| Compound | Space group | Method | Volume [Å³ per atom] | lab value |
|---|---|---|---|---|
| Ag3IrBr2Cl6 | C2/m, monoclinic | r²SCAN+rVV10 | 23.2 | - |
| tricopper phosphide | P63cm, hexagonal | r²SCAN | 12.3 | volume = 12.48 Å³/atom (diffraction) |